Calculated properties

Within PET-OMat-S (machine-learned potential), orthorhombic Zr3CN (#44) is found to have a volume of 15.2 Å³ per atom. Within r²SCAN, Bi_Te (next to 1 Ti and 2 Zr) in monoclinic TiZrTe4 (#10) (1 out of 16) is found to have a density of states N(E) averaged over approximately EF ± 0.4 eV of 0.407 states/eV per atom. Ti_Te in gamma-TeO2 (#19) (1 out of 8) was studied in r²SCAN (remark: doubtful), where its ΔE_sub equals -5.72 eV. IrB (P4/nmm) was studied in OFR2, where its density of states N(E) averaged over approximately EF ± 0.2 eV equals 0.327 states/eV per atom and its average Fermi velocity equals 5.267 10⁵ m/s. Within M06-SX, V_S⁰ (site 2 of 4) in trigonal Cd5MgS4Te2 (#156) (36-atom host supercell) is found to have a calculated largest energy gap near the Fermi level of 1.162 eV and a calculated energy separation between the highest filled and lowest empty states of 1.162 eV. A neutral Pt vacancy (site 2 of 5) in Pt5Pd7 (Cm) (36-atom cell) was studied in r²SCAN, where its density of states N(E) averaged over approximately EF ± 0.4 eV equals 1.517 states/eV per atom. Within PET-OMAD-S (machine-learned potential), monoclinic MoNb2Ta5C8 (#6) is found to have a formation energy from the elements of -0.26 eV per atom. As measured, Cu2CdSnS4 (I-42m) has a = 5.59 Å. Within r²SCAN, stannite Cu2CdSnS4 (I-42m) is found to have an a-axis lattice constant of 5.584 Å and a c lattice constant of 10.87 Å. A (001) thin film of Ni2Mn (around 11 Å thick, {100} surface in the parent cubic setting, substitutional Pd on the outermost Mn sites) was studied in GGA-PBEsol, where its avg. NN distance rNN equals 2.445 Å, its geometric thickness (center to center of the outermost atoms) equals 9.251 Å and its separation between a replacement atom and the closest atom in the rest of the thin film equals 2.492 Å. Within PBEsol+DMFT, Ni3Fe5 (Cmmm) is found to have a calculated bandgap of 0.00 eV. A (110)-oriented surface of monoclinic PdCo4Mn (#10) (6.6 Å thick layer) was studied in GGA-PBEsol, where its magnetic moment equals 1.83 Bohr magnetons per atom. A free-standing 2D crystal of Sc2S3 was studied in GGA-PBEsol, where its calculated largest energy gap near the Fermi level equals 1.819 eV and its calculated energy separation between the highest filled and lowest empty states equals 1.819 eV.